DFT results

[HISS] Rb2TeO2F4 (space group I4/m), neutral F vacancy, 36-atom cell: theoretical maximum gap around the Fermi energy = 3.144 eV, theoretical highest occupied to lowest unoccupied eigenvalue gap = 3.144 eV, total magnetic moment per cell = 1 μB, largest atomic spin magnetic moment = 0.310 μB
[r2SCAN] orthorhombic Al2GaP2As (space group Imm2, #44), Mg_{Al} (next to 2 As and 2 P), 1 of 10 replaced: theoretical maximum gap around the Fermi energy = 1.650 eV, theoretical highest occupied to lowest unoccupied eigenvalue gap = 0.000 eV
[HSE06] chalcopyrite zinc germanium arsenide: theoretical maximum gap around the Fermi energy = 1.032 eV, theoretical highest occupied to lowest unoccupied eigenvalue gap = 1.032 eV [experiment: band gap 1.16 eV (thermal gap, extrapolated to 0 K, conductivity)]
[GW (G₀W₀@r²SCAN)] CaYO2Cl (space group C2/m): theoretical maximum gap around the Fermi energy = 5.754 eV, theoretical highest occupied to lowest unoccupied eigenvalue gap = 5.754 eV
[WC] Cu2GaAlO4 (space group P-3m1): theoretical maximum gap around the Fermi energy = 1.343 eV, theoretical highest occupied to lowest unoccupied eigenvalue gap = 1.343 eV [experiment: CuAl0.5Ga0.5O2 (alloy, R-3m): band gap 2.84 eV (optical absorption)]
[HSE06] monoclinic ordered Mg0.625Zn0.375O (space group P2/m, #10): theoretical maximum gap around the Fermi energy = 4.757 eV, theoretical highest occupied to lowest unoccupied eigenvalue gap = 4.757 eV
[DD-PBE0] orthorhombic indium vanadate (InVO4) (space group Pnc2, #30): theoretical maximum gap around the Fermi energy = 3.642 eV, theoretical highest occupied to lowest unoccupied eigenvalue gap = 3.642 eV
[BEEF-vdW] triclinic Pb3CdSn2S6 (space group P-1, #2): theoretical maximum gap around the Fermi energy = 0.461 eV, theoretical highest occupied to lowest unoccupied eigenvalue gap = 0.461 eV